Simulation summary

According to r2SCAN, bismuth niobate [I4$_{1}$/a] has a V/N of 13.4 Å3/atom. In the lab, BiNbO4 (P-1) shows a volume of 13.55 Å³/atom (diffraction).

At the r2SCAN+D3(BJ) level, LiH$_{4}$PCO$_{3}$ [P2$_{1}$/c] (under uniaxial strain of -1.2% in the [010] direction) shows a longest H bond length in the first coordination shell of 1.090 Å and an average lateral strain of 0.379 %.

According to r2SCAN, GdAg2In [Pm-3m] has a DOS near E$_{F}$ (about ±0.4 eV) of 0.524 states/eV per atom, a spin polarization near the Fermi level of 26.66 % and a maximum local spin moment of 7.104 μ_B.

According to HSE06, In$_{6}$BAs$_{7}$ [R3m] (remark: doubtful: it includes the strain energy of another functional's geometry) has a ΔE$_{f}$ of -0.16 eV per atom.

According to HSE06, beta-Ge3N4 [P63/m] (+2.4% shear strain between [1-100] and [11-20]) has a mean NN distance of 1.829 Å, a minimum first-shell coordination distance d$_{min}$ of Ge of 1.826 Å and a longest Ge bond length in the first coordination shell of 1.845 Å.

At the LDA level, Pd$_{4}$Se [P$\bar{4}$2$_{1}$c] shows a DOS near E$_{F}$ (about ±0.4 eV) of 0.547 states/eV per atom.

According to HSE06, Rh3P2 [P-4m2] has a calculated bandgap of 0.00 eV.

At the PBEsol level, Zn$_{4}$CdMg$_{2}$O$_{7}$ [R3m] (under uniaxial strain of -4.5% in the [0001] direction) shows a m$_{e}$* of 0.15 mₑ.

According to r2SCAN, ordered Ga$_{0.8}$Al$_{0.2}$As$_{0.2}$P$_{0.8}$ [Imm2] (strained +4.5% in shear between [100] and [010]) has a reciprocal of the direction-averaged inverse hole effective mass of 0.240 mₑ, an E$_{strained}$ − E$_{unstrained}$ of 5.054 meV/atom and a shearing stress (τ) of 1.739 GPa.

At the PET-MAD-S 1.6+D3(BJ) (machine-learned potential) level, Sn$_{6}$GeSi$_{5}$ [P3m1] (under biaxial strain of -1.5% in the (11$\bar{2}$0) plane) shows a V/N of 26.8 Å3/atom.

According to r2SCAN, BBr3 [P63/m] (at 8 GPa) has a calculated direct gap E$_{g}$,dir of 3.489 eV.

At the MACE-MPA-0 (machine-learned potential) level, CsK2AsO4 [I-42m] (-0.5% uniaxial strain along [110]) shows a V/N of 21.3 Å3/atom.

At the r2SCAN level, ErSc2Ga4 [I4/mmm] shows a net magnetic moment μ of 0.38 μ_B/atom.

According to HISS, Al$_{2}$Sc$_{3}$Y$_{3}$N$_{8}$ [R3m] (under uniaxial strain of +1.5% in the [1$\bar{1}$00] direction) has a calculated direct gap E$_{g}$,dir of 2.399 eV, an E$_{strained}$ − E$_{unstrained}$ of 2.270 meV/atom and a σ (uniaxial, tension positive) of 4.080 GPa.

At the PET-OMAD-S (machine-learned potential) level, ordered Ge$_{0.875}$Si$_{0.125}$ [Cm] shows a V/N of 22.4 Å3/atom.

According to MS-PBEl, Cd$_{2}$ZrSb [I$\bar{4}$m2] has a ΔE$_{f}$ of -0.23 eV per atom.

At the PBEsol level, AlY$_{8}$Sb$_{3}$Te$_{4}$ [R$\bar{3}$m] shows a V/N of 28.3 Å3/atom.

At the HSE06+D3 level, α-mercury sulfide (at 1 gigapascals) shows a ΔV/V$_{0}$ of -5.737 %.

At the PBEsol level, zinc-blende GaN [F-43m] (-1.6% uniaxial strain along [110]) shows a V/N of 11.3 Å3/atom. In experiments on unstrained GaN (P63mc), the volume is 11.52 Å³/atom (diffraction).

At the GAM level, neptunium trihydride [P$\bar{3}$m1] (under biaxial strain of +1.2% in the (0001) plane) (remark: doubtful: the average over energy may be far from the value at the Fermi level itself, and can even change the other way) shows a DOS near E$_{F}$ (about ±0.4 eV) of 0.990 states/eV per atom.

At the PBEsol level, InGa3P2Sb2 [Cmm2] (-3% uniaxial strain along [100]) shows an E$_{strained}$ − E$_{unstrained}$ of 6.856 meV/atom and a σ (uniaxial, tension positive) of -2.615 GPa.

According to rVV10, C$_{6}$H$_{9}$N$_{3}$Se$_{2}$ [P2$_{1}$] has a calculated bandgap of 1.05 eV.

According to HSE06+D3, C$_{7}$H$_{8}$As$_{2}$O$_{2}$ [Cc] has a d$_{avg}$ (As site to first-shell neighbours) of 1.659 Å.

According to PBEsol, Rb2Al2Se3S [P1] (at 4 GPa) has a calculated bandgap of 2.96 eV.